DFT results

1T-CrTe₂ (#164)
functional: B3LYP
remark: in its own antiferromagnetic order
net magnetic moment μ: 0.00 μ_B/atom
expt.: saturation moment per atom 0.5667 μB

C15 Co₂Ta (#227)
functional: RPBE
net magnetic moment μ: 0.25 μ_B/atom